Computed values

Na₂In₂GeSe₆ [Cc, monoclinic]; vdW-DF2; ΔH_f -0.70 eV atom⁻¹
Heusler Ni₂HfAl; r2SCANh; ΔH_f -0.65 eV atom⁻¹ [experimental value: formation enthalpy = -232.8 kJ/mol, or -0.6032 eV/atom (high-temperature direct synthesis calorimetry)]
cubic BAs [F-43m]; PBE; ΔH_f -0.03 eV atom⁻¹
MoI₂ [Cmce, orthorhombic]; PBE0 (remark: it relaxed far from the starting structure); ΔH_f -0.52 eV atom⁻¹ [experimental value: formation enthalpy = -105 kJ/mol, or -0.363 eV/atom]
Zn3In2S6 [P3m1]; HSEsol; ΔH_f -0.78 eV atom⁻¹
CuHg(SeO₃)₂ [P2₁/c, monoclinic]; r2SCAN; ΔH_f -0.75 eV atom⁻¹
rutile SnO₂ [P4₂/mnm, tetragonal]; rVV10; ΔH_f -1.78 eV atom⁻¹ [experimental value: formation enthalpy = -580.7 kJ/mol (tetragonal, 298 K)]
B20 CoSi; MACE-MPA-0 (a learned potential that was trained on PBE), at its own relaxed structure and not DFT's; ΔH_f -0.61 eV atom⁻¹ [experimental value: formation enthalpy = -100.4 kJ/mol, or -0.5203 eV/atom (298 K)]